DFT results

AlGaO₃ (space group R3̄, No. 148), ε_biax = +1.5% in the (0001) plane
functional: PET-OMat-S (machine-learned potential)
volume: 9.6 Å³ per atom

Au₃Cu₂Ag₃ (space group P4̄m2, No. 115)
functional: EAM (force field)
volume: 15.7 Å³ per atom

Cd₂Al₃InSe₈ (space group C2, No. 5)
functional: PET-MAD-S 1.6 (machine-learned potential)
volume: 26.7 Å³ per atom

Ag3Cu3Sn2 (space group Pm), +2% biaxial strain in the (100) plane
functional: PBEsol
volume: 16.5 Å³ per atom

LiMnTiO₄ (space group C2/c, No. 15)
functional: PBE+U
volume: 10.9 Å³ per atom

MgNd2Cu2 (space group P4/mbm)
functional: MACE-MPA-0 (machine-learned potential)
volume: 23.5 Å³ per atom
observed: volume 23.26 Å³/atom (diffraction)

Bi₃SbTe₆ (space group R3m, No. 160)
functional: GFN1-xTB (tight binding)
volume: 30.3 Å³ per atom

Co (space group Fm-3m), -2.4% biaxial strain in the (001) plane
functional: EAM (force field)
volume: 11.1 Å³ per atom
observed: unstrained Co (Fm-3m): volume 11.13 Å³/atom (diffraction)

AlInN₂ (space group P4/mmm, No. 123)
functional: PBEsol
volume: 10.9 Å³ per atom

CdZnS₂ (space group Ima2, No. 46), ε_biax = -1.5% in the (100) plane
functional: r2SCAN
volume: 22.0 Å³ per atom

GaAlNP (space group P3m1), -1% biaxial strain in the (0001) plane
functional: PET-OMat-S+D3(BJ) (machine-learned potential)
volume: 14.7 Å³ per atom

Hf₂SnSiO₈ (space group Cmmm, No. 65)
functional: PBE
volume: 11.4 Å³ per atom